DFT results

Q: What does HSEsol give for Na4Li8Sn3Te2S10 (C2)?
A: The computed bandgap is 1.68 eV.

Task: estimate the DFT-r2SCAN result for Zr3N4 (Pnma).
Answer: volume 12.8 Å³ per atom
In experiments on Zr3N4 (I-43d), the volume is 10.94 Å³/atom (diffraction).

Task: estimate the DFT-r2SCAN result for the (001) face of CoNi6Ga (P4/mmm).
Answer: surface energy γ 2.34 J/m2

Task: estimate the r2SCAN+rVV10 result for Li3CaCuTe3 (R3m).
Answer: computed bandgap 1.93 eV

Task: estimate the r2SCAN+rVV10 result for Cu2RuS3 (I4/mmm).
Answer: volume 14.6 Å³ per atom

Q: What does DFT-PBEsol give for Hf2Mn3Al (P63/mmc)?
A: The incompressibility is 189 GPa.

Task: estimate the DFT-r2SCAN result for Ti2Ni2In (P4/mbm).
Answer: net magnetization 0.00 μ_B/atom

Task: estimate the DFT-r2SCAN result for CuZnAlSe3 (C2221).
Answer: incompressibility 70 GPa

Task: estimate the the RPA on the volume (on r2SCAN's orbitals) result for KGaSiO4 (P31c).
Answer: V_RPA 14.71 Å³ per atom

Q: What does DFT-HSE06 give for MgAl2Se4 (Pnma)?
A: The computed bandgap is 3.14 eV.

Q: What does r2SCAN+U+rVV10 give for the (100) face of Cs3MnCl5 (I4/mcm)?
A: The surface energy γ is 0.24 J/m2.

Q: What does r2SCAN+rVV10 give for Sc2Si5Sb3 (P3m1)?
A: The volume is 23.5 Å³ per atom.

Q: What does HSE06+D3 give for Al2TiS4 (P-4m2)?
A: The formation energy is -1.33 eV per atom.

Task: estimate the PBEsol+U+V result for Bi2FeMoO7 (Cc) (element: Fe).
Answer: mean U_LR 6.42 eV, mean linear-response V (metal–ligand) 1.20 eV and d-orbital contribution to the valence band maximum from PBEsol+U+V 38 %

Task: estimate the DFT-r2SCAN result for PtSc2O4 (P2_1/c) (no spin).
Answer: ρ 7.09 g/cm3 and E_coh per atom 6.39 eV per atom

Q: What does DFT-r2SCAN give for TiW2Al (Fm-3m)?
A: The net magnetization is 0.12 μ_B/atom.

Q: What does DFT-r2SCAN give for BaMnTaN3 (P2_1/c)?
A: The volume is 16.3 Å³ per atom.

Task: estimate the r2SCAN+rVV10 result for LaSe2 (lanthanum diselenide) (P4/nmm).
Answer: ρ 6.43 g/cm3, E_coh per atom 5.22 eV per atom and Fermi-level density of states 0.151 per eV per atom

Task: estimate the r2SCAN+D4 result for Zr2SBr2 (P6_3/mmc).
Answer: volume 22.2 Å³ per atom

Task: estimate the DFT-r2SCAN result for Y2BeO4 (I4/mmm).
Answer: formation energy -3.45 eV per atom

Task: estimate the DFT-HSE06 result for LiMg8Mn2ScV3O15 (Cm).
Answer: largest atomic magnetic moment 4.16 Bohr magnetons, spontaneous magnetization 0.00 T and FM stabilisation energy against the most favourable competing order -138 meV per magnetic atom

Q: What does r2SCAN+U give for YCrNbO6 (Pc)?
A: The volume is 11.5 Å³ per atom.

Q: What does DFT-r2SCAN give for Zn2BeN2 (P6_3/mmc)?
A: The modulus of rigidity is 98 GPa and the elastic modulus (E) is 246 GPa.

Q: What does DFT-r2SCAN give for SrInO2(NO2) (P2_1/m)?
A: The net magnetization is 0.00 μ_B/atom.

Q: What does DFT-r2SCAN give for TcPd5 (C2/m)?
A: The incompressibility is 184 GPa.

Q: What does DFT-r2SCAN give for BaY2WTe6 (P-3m1) (remark: the magnetic order is undecided)?
A: The largest atomic magnetic moment is 1.53 Bohr magnetons, the spontaneous magnetization is 0.07 T, the unsigned degree of spin polarisation at E_F is 36 % and the FM stabilisation energy against the most favourable competing order is 0.0 meV per magnetic atom.

Task: estimate the DFT-r2SCAN result for Tm3ScS6 (C2/m).
Answer: volume 23.8 Å³ per atom

Task: estimate the DFT-r2SCAN result for Li4CoFeS4 (I-4).
Answer: largest atomic magnetic moment 3.19 Bohr magnetons, spontaneous magnetization 0.07 T and FM stabilisation energy against the most favourable competing order -115 meV per magnetic atom

Task: estimate the r2SCAN+U result for CoFeVO5 (Cmc2_1).
Answer: net magnetization 0.00 μ_B/atom

Q: What does DFT-r2SCAN give for VWCr2 (P4/nmm)?
A: The largest atomic magnetic moment is 2.66 Bohr magnetons, the spontaneous magnetization is 0.00 T and the unsigned degree of spin polarisation at E_F is 0.00 %.

Q: What does r2SCAN+rVV10 give for Ni2O(SO4)2·9H2O (P1)?
A: The formation energy is -1.13 eV per atom.

Task: estimate the DFT-r2SCAN result for SrNbWO6 (P4_2/mmc).
Answer: ρ 6.32 g/cm3, formation energy ΔE_cp relative to the most competing phases 45 meV per atom, E_coh per atom 6.53 eV per atom and Fermi-level density of states 0.18 per eV per atom